We ran r²SCAN+U on ZnCoF6 (#148) and found that its modulus of rigidity (G) is 35 GPa and its E-modulus is 82 GPa.
We ran rev-vdW-DF2 on Nb2Te (#129) and found that its ρ_calc is 8.08 g/cc, its formation energy with respect to competing phases is 8 meV/atom and its density of states at the Fermi energy is 0.86 per eV per atom.
We ran the RPA on the volume (on r²SCAN's orbitals) on α-Al2O3 (R-3c) and found that its equilibrium volume V0 within the random phase approximation (RPA) is 8.60 Å^3/atom. When it is measured, the volume is 8.47 Å³/atom (300 K, diffraction).
We ran r²SCAN+rVV10 on orthorhombic Sr2Si (#62) and found that its V/N is 33 Å^3/atom. In experiments on it, the volume is 33.35 Å³/atom (diffraction).
We ran r²SCAN on LiPrSb (Pnma) (remark: 4f moments left out) and found that its maximum magnetic moment on an individual atom is 0.16 μB, its Js is 0.00 T, its modulus of the electron spin polarization P(EF) is 0.00 % and its min(E_non-FM) − EFM is -9 meV per magnetic atom.
We ran r²SCAN+rVV10 on Tl2MnSnTe4 (#121) and found that its ρ_calc is 7.03 g/cc, its formation energy with respect to competing phases is -13 meV/atom and its E_coh is 3.07 eV per atom.
When Fe5Co3 (Im-3m) is calculated with r²SCAN+DMFT at 600 K with a fixed double counting, paramagnetic, the DMFT gap in the paramagnetic phase is 0.0 eV, the max. local √⟨m_z²⟩ (DMFT) is 2.57 μB and the largest long-time local moment (z component, paramagnetic DMFT) is 2.23 μB.
When Sc7Tl3 (#71) is calculated with r²SCAN, the formation energy per atom is -0.3 eV per atom.
We ran r²SCAN+U on Cu3Co3Te2O12 (#199) and found that its modulus of rigidity (G) is 60 GPa and its E-modulus is 160 GPa.
We ran r²SCAN+U on NiV2O6 (P-1) and found that its formation energy per atom is -2.1 eV per atom.
We ran HSE06 on LiSbTeO6 (#146) and found that its computed Eg is 3.2 eV.
We ran HSE06, with r²SCAN's spin-orbit correction on BeTe (#216) and found that its computed energy gap of the cell's light-absorbing material is 2.38 eV. When it is measured, the band gap is 2.8 eV (indirect).